First-principles data

With PET-MAD-S 1.6 (machine-learned potential), we obtain for vanadium mononitride (VN) (space group P6₃mc) a Hill-averaged shear modulus GH of 39.23 GPa, a Hill-averaged Young's modulus of 111.3 GPa, a stiffness matrix element C11 of 242.2 GPa, a stiffness matrix element C12 of 189.7 GPa, a stiffness matrix element C13 of 213.4 GPa and a stiffness matrix element C33 of 415.9 GPa. When VN (NaCl type, Fm-3m) is measured, the shear modulus is 142 GPa and the Young's modulus is 357 GPa.
Calculations on scheelite-type hafnium germanate with DFT-PBEsol yield a theoretical Eg^dir of 4.329 eV.
With PET-MAD-S 1.6 (machine-learned potential), we obtain for orthorhombic nickel germanide (space group Pnma) an atomic volume of 13.3 Å³ per atom. Experiment gives it a volume of 13.40 Å³/atom (diffraction).
Calculations on Nd₃FeGaSe₇ (space group P6₃) with DFT-PBE yield an a of 10.32 Å and a c lattice constant of 6.526 Å. In the lab, Nd3FeGaSe7 (P63) shows a = 10.245, c = 6.408 Å (X-ray diffraction).
Calculations on Eu3CdO4 (space group Pm-3m) with DFT-HSE06 yield a largest on-site spin moment of 6.721 μ_B.
Calculations on water (H₂O) (space group C222₁) with r2SCAN+D3(BJ) yield an enthalpy of formation of -1.03 eV/atom. As measured, H2O (ice I (hexagonal), P63/mmc) has a formation enthalpy of -292.72 kJ/mol (273 K).
Calculations on CaGa₂P₂ (space group P6₃/mmc) (+0.8% equibiaxial strain in (0001)) with CHGNet 0.3.0 (machine-learned potential) (remark: without LO-TO splitting) yield a top zone-centre optical mode of 200 cm⁻¹.
Calculations on TiS2 (space group P-3m1) (-1.5% biaxial strain in the (0001) plane) with GFN1-xTB (tight binding) (remark: doubtful: it relaxed to a cell whose proportions differ from the given one's by over 8%) yield an atomic volume of 17.0 Å³ per atom. Experiment gives unstrained TiS2 (P-3m1) a volume of 18.96 Å³/atom (diffraction).
With PBE+D4, we obtain for Zn₅S₄Se (space group R3m) (P = 6 GPa) an electron effective mass m* of 0.18 m₀.
Calculations on aluminum (Al) (-1.2% equibiaxial strain in (110)) with DFT-r2SCAN (remark: doubtful: it includes the strain energy of another functional's geometry) yield a strain energy per atom of 0.534 meV/atom.
Calculations on LiPd₂Sb (space group Fm3̄m) with DFT-PBEsol yield a stiffness matrix element C44 of 62.49 GPa and a Poisson's ratio νH in the Hill approximation of 0.379.
Calculations on Sr₂FeSeO₆ (space group Fm3̄m) with DFT-PBEsol yield a ρ of 5.713 g cm⁻³, a mean nearest-neighbor separation of 2.098 Å, an a of 7.786 Å and a mean Se-site bond distance (CN = 6) of 1.929 Å.
Calculations on Mn3V2P4 (space group P63/mmc) with DFT-PBE yield a theoretical band gap on the k-point mesh, which may exceed the true gap (0 if below 0.1 eV) of 0.00 eV.
With DFT-r2SCAN, we obtain for BST50 (BaSrTi₂O₆) (space group P4/mmm) an electron effective mass m* of 0.62 m₀.
Calculations on AsAlO₃ (space group R3m) with PBEsol+D3(BJ) yield a Debye temperature (elastic) of 549.5 K.
With MACE-MPA-0 (machine-learned potential), we obtain for beta-quartz silicon dioxide an atomic volume of 14.0 Å³ per atom. When SiO2 (P6222) is measured, the volume is 13.23 Å³/atom (diffraction).
With DFT-PBEsol, we obtain for nickel (Ni) (space group P6₃/mmc) (remark: without LO-TO splitting) a top zone-centre optical mode of 311 cm⁻¹.
With PBE+D2, we obtain for Cd₂SeTe (space group P3m1) (-1.5% equibiaxial strain in (0001)) (remark: doubtful: the gap is so narrow that the bands may be crossed or inverted) a theoretical Eg^dir of 0.130 eV.
With DFT-PBEsol, we obtain for La₂MnTiO₆ (space group Fm3̄m) a ρ of 7.004 g cm⁻³, a mean nearest-neighbor separation of 2.066 Å, an a of 7.674 Å and a mean Mn-site bond distance (CN = 6) of 1.899 Å.
Calculations on PbCdSe2 (space group R-3m) with DFT-PBEsol yield a lowest Γ-point phonon frequency excluding acoustic modes (imaginary reported as negative) of 62.35 cm⁻¹.
Calculations on HfTaSi (space group Ima2) with DFT-PBE yield a density of electronic states g(E) within roughly 0.2 eV on either side of the Fermi level of 0.552 states/eV per atom.
Calculations on HZO (HfZrO₄) (space group P2₁/m) with DFT-PBEsol yield a ρ of 7.997 g cm⁻³, a mean nearest-neighbor separation of 2.065 Å, an a of 5.399 Å, a unit-cell edge length b of 3.451 Å, a c lattice constant of 7.679 Å and a β angle of the conventional unit cell of 104.4 degrees.
With PBEsol+U, we obtain for cubic double perovskite Sr₂MnMoO₆ (space group Fm3̄m) a net spin moment of 0.50 μB/atom.
Calculations on Ba₂S₃ (space group I4₁md) (uniaxial strain ∥ [001]: +3%) with vdW-DF-cx yield a directional harmonic mean hole mass ⟨1/mh*⟩⁻¹ of 1.339 m₀, a strain energy per atom of 4.511 meV/atom and a uniaxial stress (tension positive) of 1.677 GPa.
Calculations on Li₃Mg (space group Fm3̄m) with PBE+D4 yield an atomic volume of 20.4 Å³ per atom.
With DFT (LDA), we obtain for Hf3VS8 (space group P-3m1) (+2% biaxial strain in the (0001) plane, other dimensions held) a largest on-site spin moment of 1.203 μ_B.
Calculations on LaTiSc₂O₆ (space group P3̄m1) with SevenNet-0 (machine-learned potential) yield a stiffness matrix element C44 of 61.97 GPa, a Poisson's ratio νH in the Hill approximation of 0.379, a vL (polycrystal) of 6.447 km/s, a vt (polycrystal) of 2.849 km/s and a Debye temperature (elastic) of 401.8 K.
With DFT-PBE, we obtain for MnNiP (space group P6̄2m) an atomic volume of 11.4 Å³ per atom.
Calculations on B1 calcium selenide (P = 0.5 GPa) with PW91 (remark: without LO-TO splitting) yield a top zone-centre optical mode of 174 cm⁻¹. In experiments on CaSe (Fm-3m) at ambient pressure, the highest zone-centre phonon is 168 cm⁻¹ (single crystal, infrared reflection).
Calculations on cubic zirconium mononitride with DFT (LDA) yield a density of electronic states g(E) within roughly 0.2 eV on either side of the Fermi level of 0.316 states/eV per atom and a mean Fermi velocity ⟨vF⟩ of 10.60 10⁵ m/s.
Calculations on V₂Nb₃Ta₂C₇ (space group R3m) with DFT-r2SCAN yield an enthalpy of formation of -0.64 eV/atom.
Calculations on SiC (space group P63mc) (+0.8% biaxial strain in the (0001) plane) with HSE06@PBE yield a theoretical bandgap energy of 2.90 eV. Experimentally, unstrained SiC (phase not stated) has a band gap of 3.0 eV (indirect, at low temperature).